{"compound": "AgScF4", "space_group": "P4/mmm", "method": "hybrid DFT (HSE06)", "electron effective mass [m0]": 0.63}
{"compound": "Pb2CrWO6", "space_group": "Fm-3m", "system": "+1.6% uniaxial deformation along [110]", "method": "DFT (r2SCAN)", "magnetization M [μB per atom]": 0.2}
{"compound": "Hf2Pt2Co2ZnGa", "space_group": "P-4m2", "system": "+2.25% uniaxial deformation along [110]", "method": "DFT (PBEsol)", "magnetization M [μB per atom]": 0.2}
{"compound": "C7H6BrN3O4S2", "space_group": "P1", "method": "rVV10", "remark": "doubtful: the cell isn't fully relaxed; without LO-TO splitting", "ω_max(Γ) [1/cm]": 3363}
{"compound": "TaNbCo4", "space_group": "P63mc", "method": "HSE12s", "theoretical band gap [eV]": 0.0}
{"compound": "Cd2Zn5Te7", "space_group": "R3m", "method": "hybrid DFT (HSE06)", "theoretical band gap [eV]": 1.8}
{"compound": "Li2Ta2SeS3", "space_group": "P3m1", "method": "MACE-MPA-0 (machine-learned potential)", "bulk elastic modulus [GPa]": 67}
{"compound": "Zn3CuO4", "space_group": "P-43m", "method": "mBEEF", "heat of formation [eV per atom]": -1.3}
{"compound": "Ga6AlN3As4", "space_group": "R3m", "system": "lattice parameters set to In6AlN3As4 values", "method": "DFT (PBEsol)", "mean nearest-neighbor separation [angstrom]": 2.387, "Ga-site bond distance averaged over the first neighbor shell [angstrom]": 2.601}
{"compound": "BaCaMg4As4", "space_group": "Cmme", "method": "DFT (r2SCAN)", "ρ [g/cm^3]": 3.874, "mean nearest-neighbor separation [angstrom]": 2.787, "unit cell dimension a [angstrom]": 6.028, "b [angstrom]": 13.57, "c [angstrom]": 12.04, "mean bond length between the As site and its 4 nearest neighbours [angstrom]": 2.657}
{"compound": "ScPtAgAl", "space_group": "F-43m", "method": "DFT (PBEsol)", "heat of formation [eV per atom]": -0.8}
{"compound": "CuAg2In2", "space_group": "P-3m1", "method": "DFT (r2SCAN)", "ρ [g/cm^3]": 8.583, "mean nearest-neighbor separation [angstrom]": 2.742, "unit cell dimension a [angstrom]": 4.482, "c [angstrom]": 5.660, "mean bond length between the Ag site and its 11 nearest neighbours [angstrom]": 2.859}
{"compound": "BiS2", "space_group": "C2/m", "system": "at 1 GPa", "method": "r²SCAN+D3(BJ)", "theoretical band gap [eV]": 1.4, "measured": "BiS2 (monoclinic high-pressure phase, C2/m): band gap = 1.1 eV (powder, UV-Vis-NIR spectroscopy)"}
{"compound": "double perovskite Ba2MgUO6", "system": "+1% (111) biaxial strain", "method": "DFT (PBEsol)", "low-frequency dielectric constant": 23}
{"compound": "PbSnS2", "space_group": "Amm2", "system": "+2% (001) biaxial strain", "method": "TASK", "hole effective mass (harmonic mean over directions) [m0]": 0.254}
{"compound": "H4MnBi3NS6", "space_group": "R3", "method": "DFT (r2SCAN)", "highest spin moment of any atom [μB]": 4.525}
{"compound": "RbSbV2O6", "space_group": "I-42m", "method": "PET-OMat-S (machine-learned potential)", "cell volume per atom [Å3/atom]": 12}
{"compound": "Zr6WSb2", "space_group": "P-62m", "method": "PET-OMat-S (machine-learned potential)", "cell volume per atom [Å3/atom]": 22}
{"compound": "C14H10N2", "space_group": "P21/c", "method": "B3PW91", "theoretical direct gap Eg,dir [eV]": 3.824}
{"compound": "Au2Al2C3", "space_group": "R3m", "method": "DFT (r2SCAN)", "unit cell dimension a [angstrom]": 3.397, "c [angstrom]": 28.13, "ρ [g/cm^3]": 8.578, "mean nearest-neighbor separation [angstrom]": 2.005, "shortest bond length from Al to its first coordination sphere [angstrom]": 1.968, "distance from Al to its farthest first-shell neighbor [angstrom]": 2.128}
{"compound": "hollandite titanium dioxide", "method": "PET-MAD-S 1.6 (machine-learned potential)", "cell volume per atom [Å3/atom]": 13, "measured": "TiO2 (P42/mnm): volume = 10.39 Å³/atom (diffraction)"}
{"compound": "Mo3Co3Pt2", "space_group": "Pmm2", "method": "DFT (PBEsol)", "cell volume per atom [Å3/atom]": 14}
{"compound": "Ca3HfGeO7", "space_group": "I4mm", "method": "DFT (r2SCAN)", "heat of formation [eV per atom]": -3.1}
{"compound": "TaV4W5", "space_group": "P4/mmm", "method": "DFT (r2SCAN)", "C33 [GPa]": 379.5, "C44 [GPa]": 37.38, "Poisson's ratio (Hill)": 0.399, "longitudinal sound velocity vl (polycrystalline) [km s⁻¹]": 4.777, "S-wave velocity of the polycrystalline material [km s⁻¹]": 1.955, "Debye temperature from elastic constants [K]": 267.7}
{"compound": "AgRbSn2O3", "space_group": "R-3m", "method": "DFT (PBEsol)", "threshold energy for strong absorption (10 per micrometer) [eV]": 1.941, "reflectance R at λ = 589 nm [%]": 30.15, "refractive index n (λ = 589 nm)": 3.268, "589 nm extinction coefficient": 0.706, "refractive index n (λ = 193 nm)": 1.706, "193 nm extinction coefficient": 1.040}
{"compound": "GeSb6S10", "space_group": "R-3m", "system": "+3% (0001) biaxial strain", "method": "rev-vdW-DF2", "strain energy [meV atom⁻¹]": 13.31, "direction-averaged in-plane stress σip (positive for tension) [GPa]": 2.942}
{"compound": "W2CoNiAl4", "space_group": "P4mm", "method": "DFT (r2SCAN)", "C33 [GPa]": 255.4, "C44 [GPa]": 113.9, "Poisson's ratio (Hill)": 0.301, "longitudinal sound velocity vl (polycrystalline) [km s⁻¹]": 5.878, "S-wave velocity of the polycrystalline material [km s⁻¹]": 3.134, "Debye temperature from elastic constants [K]": 439.0}
{"compound": "MgHgS2", "space_group": "Cm", "system": "+2% biaxial strain in the (001) plane", "method": "DFT (r2SCAN)", "strain energy [meV atom⁻¹]": 3.765, "direction-averaged in-plane stress σip (positive for tension) [GPa]": 1.260}
{"compound": "LaAg3Sb2", "space_group": "P-3m1", "system": "shear strain of +1.12% between the [1-100] and [11-20] directions", "method": "DFT-LDA", "theoretical band gap [eV]": 0.0}
{"compound": "La2S2Se", "space_group": "R-3m", "method": "r²SCAN+D3(BJ)", "bulk elastic modulus [GPa]": 29}
{"compound": "LaMnTiPb2", "space_group": "I-4m2", "method": "MS-PBEl", "remark": "not the ground state; doubtful", "density of states within about 0.2 eV of the Fermi energy [states/eV per atom]": 0.775, "spin polarization near the Fermi level [%]": -14.19, "highest spin moment of any atom [μB]": 3.710}
{"compound": "BaHfSb2O8", "space_group": "C2/m", "method": "hybrid DFT (HSE06)", "remark": "doubtful", "hole effective mass (harmonic mean over directions) [m0]": 3.754}